Simulation summary

Q: What does rVV10 give for monoclinic C7H6N2 in P2_1, No. 4 (at 2 GPa)?
A: The average volume per atom is 8 Å³ per atom.
Measurements on C7H6N2 (P21) at ambient pressure find a volume of 9.55 Å³/atom (110 K, diffraction).

Q: What does BEEF-vdW give for rhombohedral Sc4IrCu2Zn in R-3m, No. 166?
A: The average volume per atom is 18 Å³ per atom.